RbBiSiS4 (P21/c): theory against experiment

Volume. Measurements give 26.63 Å³/atom (153 K, diffraction). Calculations give 26.2 Å³/atom with r2SCAN+rVV10 and 27.29 Å³/atom with r²SCAN.